Computed values

Compound & Symmetry & System & Theory & Result & observed \\
\hline
BTGS (Ba$_{3}$Ga$_{3}$TaSi$_{2}$O$_{14}$) & P321 & - & Boltzmann equation in r2SCAN & share of the lattice thermal conductivity that is tunnelling between modes at 300 K by the Boltzmann equation in r2SCAN 13.29 %; ratio of the best direction's lattice thermal conductivity to the worst's at 300 K by the Boltzmann equation in r2SCAN 1.53; lattice thermal conductivity in r2SCAN at 300 K in the worst direction 2.42 W/(m K); mean width of the phonons, as a share of their frequency, at 300 K by the Boltzmann equation in r2SCAN 2.40 %; mean lattice thermal conductivity at 300 K by the Boltzmann equation in r2SCAN 2.86 W/(m K) & - \\
palladium selenide (Pd$_{3}$Se$_{2}$) & R32 & - & G0W0 from r2SCAN & lifetime of electrons at 2 eV by G0W0 5.9 fs; inelastic mean free path of electrons at 2 eV by G0W0 2.8 nm; inelastic mean free path of electrons at 5 eV by G0W0 1.7 nm; lifetime of holes at 2 eV by G0W0 6.1 fs; inelastic mean free path of holes at 2 eV by G0W0 0.8 nm & - \\
NdGeSi & Imma & - & r²SCAN & bulk modulus 77 GPa & - \\
Cu$_{8}$Be intermetallic & I4/mmm & - & r²SCAN & bulk modulus 163 GPa & - \\
24R-silicon carbide & - & - & r2SCAN+rVV10 & formation energy -0.32 eV/atom & SiC (cubic, beta, F-43m): formation enthalpy = -65.3 kJ/mol (298.15 K) \\
Mg5Al2Te8 & I-4m2 & - & HSE & magnetic moment 0.00 μB/atom & - \\
Rh7B3 & P63mc & - & Meep, on r2SCAN & wire-grid extinction ratio at 365 nm 26.8 dB; wire-grid transmittance at 365 nm 66 % & - \\
sodium iron oxide (Na$_{4}$FeO$_{3}$) & Cc & - & the spin-polarised Bethe-Salpeter equation (on G0W0's levels from HSE06) & energy of the lowest d-d exciton by the Bethe-Salpeter equation 1.01 eV & - \\
calcium mercury oxide (Ca$_{3}$HgO$_{4}$) & Pmmn & - & r²SCAN & density 4.86 g/cm³; energy above competing phases 149 meV/atom; cohesive energy 4.68 eV/atom & - \\
Ag$_{2}$HgSiSe$_{3}$S & Cm & - & HSE & formation energy -0.38 eV/atom & - \\
LiScSeS & R3m & - & r²SCAN & electronic permittivity by r2SCAN 6.71 & - \\
PtSiSb & Pbca & (001) surface & r²SCAN & surface energy 0.99 J/m2 & - \\
InCrTeO$_{6}$ & P321 & - & r²SCAN & formation energy -1.73 eV/atom & - \\
Ca$_{3}$Au$_{2}$Bi$_{2}$ intermetallic & Immm & - & r2SCAN+rVV10, from the Fermi surface & mean plasma frequency 2.20 eV & - \\
Zn2ZrO4 & C2/m & - & r²SCAN & lattice thermal conductivity along a at 300 K by the Boltzmann equation in r2SCAN 8.30 W/(m K); lattice thermal conductivity along b at 300 K by the Boltzmann equation in r2SCAN 13.58 W/(m K); lattice thermal conductivity along c at 300 K by the Boltzmann equation in r2SCAN 11.91 W/(m K); free path beyond which half of the heat is carried at 300 K by the Boltzmann equation in r2SCAN 55.1 nm; mean lattice thermal conductivity with one isotope of each element at 300 K by the Boltzmann equation in r2SCAN 11.27 W/(m K); share of the heat-carrying phonons' scattering that is by four-phonon collisions at 300 K by the Boltzmann equation in r2SCAN 8.2 % & - \\
magnesium chromium vanadium oxide (Mg$_{30}$CrVO$_{32}$) & P4/mmm & - & r2SCAN+U & bulk modulus 166 GPa & - \\
magnesium chromate (MgCrO$_{4}$) & Cmcm & - & r²SCAN & lattice thermal conductivity along a at 300 K by the Boltzmann equation in r2SCAN 13.33 W/(m K); lattice thermal conductivity along b at 300 K by the Boltzmann equation in r2SCAN 8.29 W/(m K); lattice thermal conductivity along c at 300 K by the Boltzmann equation in r2SCAN 7.34 W/(m K); free path beyond which half of the heat is carried at 300 K by the Boltzmann equation in r2SCAN 23.0 nm; mean lattice thermal conductivity with one isotope of each element at 300 K by the Boltzmann equation in r2SCAN 9.75 W/(m K); share of the heat-carrying phonons' scattering that is by four-phonon collisions at 300 K by the Boltzmann equation in r2SCAN 8.3 % & - \\
CuSn2 & Fm-3m & - & Ziman's formula (on r2SCAN's electron-phonon coupling, with PBEsol's spin-orbit correction) & rise of the phonon-limited resistivity with temperature at 300 K in r2SCAN, with any correction for spin-orbit coupling 0.344 % per K & - \\
LaIr6B4 & P6/mmm & - & r²SCAN & shear modulus 127.9 GPa; Young's modulus 327 GPa & - \\
double perovskite Cs$_{2}$AgAsCl$_{6}$ & - & - & r2SCAN+rVV10 & density 3.97 g/cm³; energy above competing phases -5 meV/atom; cohesive energy 3.07 eV/atom & - \\
Ag$_{2}$ZnGeTe$_{4}$ & I$\bar{4}$ & - & Boltzmann equation in r2SCAN & share of the lattice thermal conductivity that is tunnelling between modes at 300 K by the Boltzmann equation in r2SCAN 6.04 %; ratio of the best direction's lattice thermal conductivity to the worst's at 300 K by the Boltzmann equation in r2SCAN 1.02; lattice thermal conductivity in its worst direction at 300 K by the Boltzmann equation in r2SCAN 1.38 W/(m K); mean width of the phonons, as a share of their frequency, at 300 K by the Boltzmann equation in r2SCAN 3.85 %; mean lattice thermal conductivity at 300 K by the Boltzmann equation in r2SCAN 1.39 W/(m K) & - \\
NbTcBe$_{4}$ intermetallic & P6$_{3}$mc & - & r²SCAN & shear modulus 151 GPa; Young's modulus 361 GPa & - \\
silver magnesium tin sulfide (Ag$_{2}$MgSnS$_{4}$) & P$\bar{4}$2m & - & a learned potential, harmonic, on a structure that the potential relaxed and DFT didn't & lowest optical phonon at Γ (negative if imaginary) by a learned potential 28 cm⁻¹; highest phonon at Γ without the LO shift by a learned potential 358 cm⁻¹; lowest phonon among the waves that double the cell (negative if imaginary) by a learned potential 27 cm⁻¹; most imaginary phonon (negative, or 0 if there is none) by a learned potential 0 cm⁻¹; top of the phonon spectrum by a learned potential 392 cm⁻¹; mean phonon frequency by a learned potential 195 cm⁻¹ & - \\
CdGa$_{4}$As$_{4}$Se & R3m & temperature: 300 & HSE & lattice thermal conductivity along c at 300 K by the Boltzmann equation in HSE06 6.78 W/(m K) & - \\
Mg$_{2}$InSbN$_{4}$ & Pmn2$_{1}$ & - & Boltzmann equation in the hybrid HSE06 & share of the lattice thermal conductivity that is tunnelling between modes at 300 K by the Boltzmann equation in HSE06 0.22 %; ratio of the best direction's lattice thermal conductivity to the worst's at 300 K by the Boltzmann equation in HSE06 1.60; lattice thermal conductivity in HSE06 at 300 K in the worst direction 39.13 W/(m K); mean width of the phonons, as a share of their frequency, at 300 K by the Boltzmann equation in HSE06 0.42 %; mean lattice thermal conductivity at 300 K by the Boltzmann equation in HSE06 50.53 W/(m K) & - \\
In$_{6}$Si$_{2}$O$_{7}$ & P$\bar{3}$ & - & HSE & theoretical band gap 0.79 eV & - \\
Rb$_{2}$MgGeTe$_{4}$ & I$\bar{4}$2m & - & r²SCAN & formation energy -0.86 eV/atom & - \\
clinopyroxene manganese metagermanate & - & - & r2SCAN+U & density 4.89 g/cm³; energy above competing phases -11 meV/atom & MnGeO3 (orthopyroxene (enstatite type), Pbca): density = 4.777 g/cm³ (X-ray lattice constants) \\
Ca$_{2}$Ni(OH)$_{6}$ & P2$_{1}$/c & - & r2SCAN+U, with HSE06's ε∞ & static dielectric constant 12.0 & - \\
LaHfSbO$_{6}$ & P312 & - & r²SCAN & lattice thermal conductivity along a at 300 K by the Boltzmann equation in r2SCAN 6.74 W/(m K); lattice thermal conductivity along b at 300 K by the Boltzmann equation in r2SCAN 6.74 W/(m K); lattice thermal conductivity along c at 300 K by the Boltzmann equation in r2SCAN 4.72 W/(m K); free path beyond which half of the heat is carried at 300 K by the Boltzmann equation in r2SCAN 29.4 nm; mean lattice thermal conductivity with one isotope of each element at 300 K by the Boltzmann equation in r2SCAN 6.08 W/(m K); share of the heat-carrying phonons' scattering that is by four-phonon collisions at 300 K by the Boltzmann equation in r2SCAN 3.9 % & - \\
thulium vanadate (TmVO$_{4}$) & I4$_{1}$/a & - & r²SCAN & highest vibration at Γ, without the longitudinal shift 848 cm⁻¹; strongest Raman line between 700 and 1400 cm⁻¹ 848 cm⁻¹; scattering efficiency of the strongest Raman line between 700 and 1400 cm⁻¹ 742.3 10⁻⁹ per cm and steradian; share of the strongest Raman line between 700 and 1400 cm⁻¹ in the spectrum's area 41 %; scattering efficiency of all the Raman lines between 700 and 1400 cm⁻¹, longitudinal ones aside 852.1 10⁻⁹ per cm and steradian & TmVO4 (I41/amd): highest zone-centre phonon = 898 cm⁻¹ (77 K, Raman scattering) \\
zirconium tantalum telluride (Zr$_{2}$TaTe$_{6}$) & C2/m & - & rev-vdW-DF2 & magnetic moment 0.00 μB/atom & - \\